DFT results

Q: What does GGA-PBEsol give for CdMgS3Zn in P63mc, No. 186?
A: The calculated energy band gap is 1.7 eV.

Task: estimate the SG4 result for B4N2PAs in Pmm2.
Answer: calculated energy band gap 0.0 eV

Task: estimate the r²SCAN result for Sr5Ag in P4/mmm (+1% biaxial strain in the (100) plane).
Answer: electronic DOS in a window of about ±0.2 eV centered on the Fermi energy 1.106 states/eV per atom, E_strain 1.349 meV atom⁻¹ and average in-plane stress (tensile positive) 0.352 GPa

Q: What does r2SCAN+rVV10 give for Al2LaO6Y in Imm2, No. 44?
A: The E_f is -3.7 eV per atom.

Task: estimate the HSE06+D3(BJ) result for C2H8IN in C2/m, No. 12 (under 3 GPa pressure).
Answer: lowest zone-center optical phonon frequency (negative if imaginary) 40.67 1/cm

Q: What does GGA-PBEsol give for AgGaTe2 in I-42d (at 1 GPa)?
A: The V/N is 29 Å3/atom.
In the lab, AgGaTe2 (I-42d) at ambient pressure shows a volume of 29.51 Å³/atom (diffraction).

Task: estimate the r2SCAN+rVV10 result for MAX-phase InNZr2 (under biaxial strain of +0.8% in the (0001) plane).
Answer: calculated energy band gap 0.0 eV

Q: What does PET-OMat-S (machine-learned potential) give for AcFeH6Na in P3m1, No. 156?
A: The E_f is -0.4 eV per atom.